Calculated properties

C2H5FeN2O2S in P21/c by r2SCAN+rVV10 => average volume per atom 11 Å^3/atom [observed: volume 11.78 Å³/atom (100 K, diffraction)]
Rb2NaCo(CN)6 in P21/c by DFT (r2SCAN) => average volume per atom 18 Å^3/atom
Ta3AsTe3 in P63/m by DFT (r2SCAN) => average volume per atom 24 Å^3/atom
BaCaO6SeSr in F-43m by DFT (r2SCAN) => average volume per atom 13 Å^3/atom
B2BaSe4 in I4/m by DFT (r2SCAN) => average volume per atom 24 Å^3/atom
C6H11Cd2Cl5N2O3 in P-1 by r2SCAN+rVV10 => average volume per atom 13 Å^3/atom [observed: volume 13.33 Å³/atom (296 K, diffraction)]
Pt3ZnZr2 in P4mm by DFT (r2SCAN) => average volume per atom 17 Å^3/atom
Cu2O(AsO4) in Pc by DFT (r2SCAN) => average volume per atom 12 Å^3/atom [observed: Cu2O(AsO4) (Pnnm): volume 13.06 Å³/atom (diffraction)]
ruthenium diselenide in C2/m by r2SCAN+rVV10 => average volume per atom 20 Å^3/atom [observed: RuSe2 (Pa-3): volume 17.41 Å³/atom (diffraction)]
BrGd2H2I3 in P3m1 by r2SCAN+rVV10 => average volume per atom 26 Å^3/atom
Al2SeSi in I-42d by DFT (r2SCAN) => average volume per atom 23 Å^3/atom
O6PbY3 in R-3 by DFT (r2SCAN) => average volume per atom 15 Å^3/atom
Ba3Mg2Bi4 in C2/m by r2SCAN+rVV10 => average volume per atom 37 Å^3/atom
Al4Ru5Sc in P4/mmm by DFT (r2SCAN) => average volume per atom 14 Å^3/atom
LaMg11Ag in C2/m by DFT (r2SCAN) => average volume per atom 23 Å^3/atom
Sb3Sc6Se2Te in C2/m by DFT (r2SCAN) => average volume per atom 24 Å^3/atom